| Compound | Symmetry | System | observed | Theory | Remark | Result |
|---|---|---|---|---|---|---|
| FeVO₄ (iron vanadate) | Immm | - | FeVO4 (P-1): ordered moment = 4.51 μB (for Fe, the largest of three sites, along the ellipse's major axis, at 2 K, by neutron diffraction) | vdW-DF-C09 | - | mean density of states in a window of roughly ±0.4 eV centred on EF 0.696 states/eV per atom; largest atomic spin magnetic moment 1.440 μB |
| aleksite (Bi₂PbS₂Te₂) | - | - | - | DFT-LDA | doubtful: the gap is so narrow that the bands may be crossed or inverted | calculated electronic band gap 0.11 eV |
| ErKH₂ | P3̄m1 | - | - | MACE-MPA-0 (machine-learned potential) | - | elastic stiffness constant C11 77.58 GPa; elastic stiffness constant C12 21.48 GPa; elastic stiffness constant C13 -0.55 GPa; elastic stiffness constant C33 33.21 GPa; elastic stiffness constant C44 -2.61 GPa |
| ScHO₂ | Cmc2₁ | at 4 gigapascals | - | DFT-LDA | - | average volume per atom 9.4 Å3/atom |
| Cd₄Te₃Se | P4̄3m | shear strain of +3.6% between the [001] and [110] directions | - | HSE06@PBE | - | calculated lowest direct bandgap 1.222 eV |
| MgB2H8 | P42nm | - | - | r2SCAN+D4 | - | average volume per atom 8.3 Å3/atom |
| As (arsenic) | - | free-standing 2D crystal, uniaxially strained in-plane by +1%, normal to a shortest lattice vector | - | DFT (PBEsol) | - | in-plane strain perpendicular to the loading direction -0.446 % |
| PbSi3C3Sn | P3m1 | +1.6% biaxial strain in the (0001) plane | - | r2SCAN+rVV10 | - | energy relative to the unstrained structure 9.470 meV per atom; average in-plane stress (tensile positive) 6.154 GPa |
| MoWSe₄ | - | free-standing 2D crystal, +3% in-plane biaxial strain | - | GLLB-SC | - | electron effective mass 0.35 m_e |
| RuCo3Si8 | C2/m | - | - | MACE-MPA-0 (machine-learned potential) | - | min. optical phonon freq. at Γ (imag. as negative) 57.77 cm^-1 |
| InCl (indium(I) chloride) | I4/mmm | - | InCl (P213): volume = 29.56 Å³/atom (diffraction) | DFT-LDA | - | average volume per atom 30.0 Å3/atom |
| Sn5Ge3O8 | Cm | at 0.5 GPa | - | r2SCAN+rVV10 | - | hole conductivity effective mass (directional harmonic mean) 1.103 m_e |
| fluorite-type LuH2 | Fm-3m | -1% biaxial strain in the (111) plane | unstrained LuH2 (Fm-3m): volume = 10.62 Å³/atom (diffraction) | DFT (PBE) | - | average volume per atom 10.3 Å3/atom |
| CoCs₂Se₂ | Ibam | (100)-plane biaxial strain: -1.6% | - | DFT (PBEsol) | not the ground state | longest Co bond length in the first coordination shell 2.397 Å; (100) out-of-plane strain 1.776 % |
| Sn₄Na₉ | Cmcm | - | - | DFT-LDA | - | mean density of states in a window of roughly ±0.4 eV centred on EF 0.268 states/eV per atom |
| AlLuGeO₅ | Amm2 | at 6 gigapascals | - | DFT (PBEsol) | - | average volume per atom 11.5 Å3/atom |
| α-MgLiP | - | - | - | GW (G0W0@PBE) | - | calculated lowest direct bandgap 3.468 eV |
| TiNbAl6 | Cmmm | -1% uniaxial strain along [100] | - | DFT (PBE) | - | lattice parameter a 5.386 Å; b lattice parameter 8.660 Å; unit-cell edge length c 5.443 Å; crystal density 3.960 g/cm3; average nearest-neighbor distance 2.693 Å; minimum first-shell distance around Nb 2.693 Å |
| MoHfN₂ | P3̄m1 | - | - | WC | - | average electron speed at the Fermi level 3.939 10⁵ m/s |
| Sc2In2AlN5 | I4mm | +1.6% uniaxial strain along [001] | - | DFT (PBE) | - | average volume per atom 11.7 Å3/atom |
| cubic calcium zirconate | Pm3̄m | relaxed from Pm-3m | - | HSE06@PBE | - | calculated electronic band gap 5.20 eV |
| Mn₂CdTe₃ | P3̄m1 | - | - | DFT (PBE) | - | calculated electronic band gap 0.00 eV |
| InN (indium nitride) | P6̄m2 | - | InN (P63mc): density = 6.8 g/cm³ (298 K) | DFT (PBE) | - | crystal density 7.876 g/cm3; average nearest-neighbor distance 2.391 Å; lattice parameter a 3.262 Å; unit-cell edge length c 2.948 Å; shortest In nearest-neighbor distance 2.391 Å |
| Al₃Cu₂ | P3̄m1 | +1.6% equibiaxial strain in (0001), other strain components zero | - | DFT-LDA | - | calculated electronic band gap 0.00 eV |